First-principles data

A-type Y2O3, under an applied pressure of 8 GPa by GGA-PBEsol (remark: without LO-TO splitting) => highest Γ-point phonon frequency 533 cm-1; vs experiment: Y2O3 (Ia-3) at ambient pressure: highest zone-centre phonon 592 cm⁻¹ (powder, Raman)
LiNbO3-type ZnGeO3, +1.8% [1-100]/[11-20] shear strain by r²SCAN (remark: without LO-TO splitting) => highest Γ-point phonon frequency 752 cm-1
BiGd2O2 (space group I4/mmm, no. 139), +2% biaxial strain parallel to (001), zero out-of-plane strain by r²SCAN (remark: without LO-TO splitting) => highest Γ-point phonon frequency 481 cm-1
IrV5 (space group Cmmm, no. 65) by r²SCAN (remark: without LO-TO splitting) => highest Γ-point phonon frequency 316 cm-1